DFT results

ordered BaZn₂Al₀.₅Ga₀.₅Pb (No. 38)
functional: r2SCAN meta-GGA
computed band-gap energy: 0.00 eV

W3Ag (Cmmm)
functional: r2SCAN meta-GGA
mean atomic volume: 16.2 Å^3/atom

CaGa₂Te₄ (No. 111)
functional: M06-SX
computed band-gap energy: 1.40 eV

LiScNiSi (No. 216)
functional: PET-OMat-S (machine-learned potential)
E_f: -0.64 eV per atom

Zr₂VSe₃Te₃ (No. 156)
functional: r²SCAN+SOC
net spin moment: 0.14 μ_B/atom

BaTlO6I (P312)
functional: r²SCAN+D3(BJ)-ATM
mean atomic volume: 16.6 Å^3/atom

ZrSnNi₄ (No. 216), pressurized to 2.5 GPa
functional: vdW-DF2
minimum optical phonon frequency ω_min at the Γ point (imaginary modes negative): -42.83 cm-1

ordered Sn₀.₅Ge₀.₅Se₀.₅Te₀.₅ (No. 160), +3% biaxial strain parallel to (0001)
functional: DFT (PBEsol)
strain-induced change in total energy: 12.23 meV per atom
average in-plane stress (tensile positive): 2.405 GPa

W₂SO₅ (No. 99), +0.5% biaxial strain parallel to (110)
functional: HSE06 hybrid DFT
computed minimum direct energy gap: 1.835 eV
strain-induced change in total energy: 0.523 meV per atom
average in-plane stress (tensile positive): 0.867 GPa

CrSn2 (I4/mmm)
functional: DFT (PBEsol)
E_f: 0.32 eV per atom

MoPd4 (R-3m), +1.5% biaxial strain in the (0001) plane
functional: TM
N(E) within ~0.2 eV of EF: 1.329 states/eV per atom
strain-induced change in total energy: 8.542 meV per atom
average in-plane stress (tensile positive): 6.021 GPa

AuIn (P4/nmm)
functional: OFR2
mean atomic volume: 21.3 Å^3/atom

Ga₄Al₂Sb₃P₃ (No. 156)
functional: HSE06 hybrid DFT
mean atomic volume: 24.6 Å^3/atom

CdAu₂Al (No. 123)
functional: r²SCAN+SOC
E_f: -0.28 eV per atom

ordered PbSi₀.₂₅Ge₀.₇₅ (No. 156)
functional: AM05
N(E) within ~0.2 eV of EF: 0.168 states/eV per atom

Nd2Ni2GeSi (P-6m2)
functional: r²SCAN+SOC
computed band-gap energy: 0.00 eV

CsNbO₃ (caesium niobate) (No. 160)
functional: r2SCAN meta-GGA
remark: doubtful
direction-averaged hole mass mh (harmonic mean): 2.382 mₑ

RuAu3 (Pm-3m)
functional: DFT (PBEsol)
remark: doubtful
N(E) within ~0.2 eV of EF: 1.446 states/eV per atom

CaH₄O₂BrCl (No. 44)
functional: MACE-MPA-0 (machine-learned potential)
bulk elastic modulus: 20 GPa

B₅N₃Sb₂ (No. 44)
functional: r2SCAN meta-GGA
remark: doubtful
refractive index at a wavelength of 589 nm: 1.331

Hf2TaCN (R3m)
functional: HISS
N(E) within ~0.2 eV of EF: 0.155 states/eV per atom

BaCdW₂O₈ (No. 119)
functional: PET-OMAD-S (machine-learned potential)
minimum optical phonon frequency ω_min at the Γ point (imaginary modes negative): -117.9 cm-1

BaGaAlSe₄ (No. 125), +0.75% biaxial strain parallel to (001)
functional: MACE-MPA-0 (machine-learned potential)
minimum optical phonon frequency ω_min at the Γ point (imaginary modes negative): 35.24 cm-1

NaAsSe₂ (No. 166)
functional: DFT-LDA
electron effective mass: 0.14 mₑ

TiSi₅C₆ (No. 156)
functional: PET-MAD-S 1.6 (machine-learned potential)
bulk elastic modulus: 200 GPa

Sr₂GeO₄ (strontium orthogermanate) (No. 40)
functional: mBEEF
mean atomic volume: 15.9 Å^3/atom

La6Cu2SiGeSe14 (P3)
functional: DFT (PBEsol)
electron effective mass: 0.76 mₑ

Hf₃CN₂ (No. 139)
functional: r2SCAN meta-GGA
N(E) within ~0.2 eV of EF: 0.222 states/eV per atom
orientationally averaged unscreened plasma frequency: 6.683 eV
intraband plasma energy for polarisation parallel to the basal plane: 7.458 eV
intraband plasma energy for polarisation parallel to the c axis: 4.770 eV
direction-averaged ρλ: 10.72 10⁻¹⁶ Ω m²
ρ0λ within the basal plane: 8.786 10⁻¹⁶ Ω m²

Cu2CrS4 (I-42m)
functional: r2SCAN meta-GGA
remark: doubtful: it includes the strain energy of another functional's geometry
E_f: -0.46 eV per atom

Mg₂ZnS₃ (No. 193)
functional: r2SCAN meta-GGA
minimum optical phonon frequency ω_min at the Γ point (imaginary modes negative): 87.61 cm-1
directionally averaged lattice thermal conductivity κL at 300 K: 4.709 W/m-K
lattice thermal conductivity κ⊥ (normal to c) at 300 K: 4.003 W/m-K
κL along the c axis at 300 K: 6.123 W/m-K
isotropic average of the lattice thermal conductivity tensor at 300 K in the absence of isotopic disorder: 4.852 W/m-K

Sn₂Pb₃S₃Se₂ (No. 166)
functional: PET-MAD-S 1.6 (machine-learned potential)
bulk elastic modulus: 52 GPa

ZrAs (zirconium monoarsenide) (No. 160)
functional: DFT-LDA
mean atomic volume: 19.4 Å^3/atom
measured: ZrAs (P63/mmc): volume = 20.16 Å³/atom (diffraction)